compound; space group; system; measured; functional; remark; result
chalcopyrite CdGeP2; I-42d; on the r2SCAN+rVV10 structure; refractive index 3.15 (chalcopyrite, at 10600 nm), size of the birefringence 0.0551 (at 850 nm, optically positive, prism); DFT-r2SCAN; of the electrons alone, at long wavelengths; "refr. index 3.28; optical anisotropy Δn 0.0202"
delafossite copper gallium oxide; -; -; -; HSEsol; -; highest zone-centre mode frequency (LO/TO splitting included) 785 cm-1